ZrSnS₄ [P3m1] was studied in PBE+D3(BJ), where its calculated band gap equals 0.91 eV.
Within HSE06@PBE, Li₂BiNbO₆ [R3] (+1.5% uniaxial strain along [0001], other dimensions held) is found to have a calculated band gap of 2.97 eV.
Within HSE06@PBE, Ruddlesden-Popper Sr₂ZrO₄ [I4/mmm] (+2.4% biaxial strain in the (001) plane, other dimensions held) is found to have a calculated band gap of 4.95 eV.
In₂GaAlS₆ [P6̄m2] was studied in PBE+D3(BJ)-ATM, where its calculated band gap equals 0.34 eV.
HfO2 [P42/nmc] (at 2 GPa) was studied in HSE06@PBE, where its calculated band gap equals 6.47 eV. Experiment gives HfO2 (phase not stated) at ambient pressure a band gap of 5.5 eV (bulk).
tin(II) bromide (SnBr₂) [Pnma] (-1.2% biaxial strain in the (001) plane) was studied in vdW-DF-C09, where its calculated band gap equals 2.24 eV. In the lab, unstrained SnBr2 (Pnma) shows a band gap of 3.4 eV (powder, 300 K, diffuse reflectance).
Within rev-vdW-DF2, Ga2NP [P-3m1] (at 3 GPa) is found to have a calculated band gap of 0.00 eV.
LiBiV4O12 [P-1] was studied in PBE0, where its calculated band gap equals 3.41 eV.
RuCoAl₂ [P4/mmm] (at 6 GPa) was studied in DFT-r2SCAN, where its calculated band gap equals 0.00 eV.
Within DFT-PBEsol, TiPtNi₂Si₄ [Pm] (-0.8% biaxial strain in the (001) plane) is found to have a calculated band gap of 0.00 eV.
Within HSE06@PBE, K₅NaSe₃ [P6̄2m] (at 1.5 GPa) is found to have a calculated band gap of 1.98 eV.
PbCdSeTe [R3m] was studied in DFT-HSE06, where its calculated band gap equals 0.50 eV.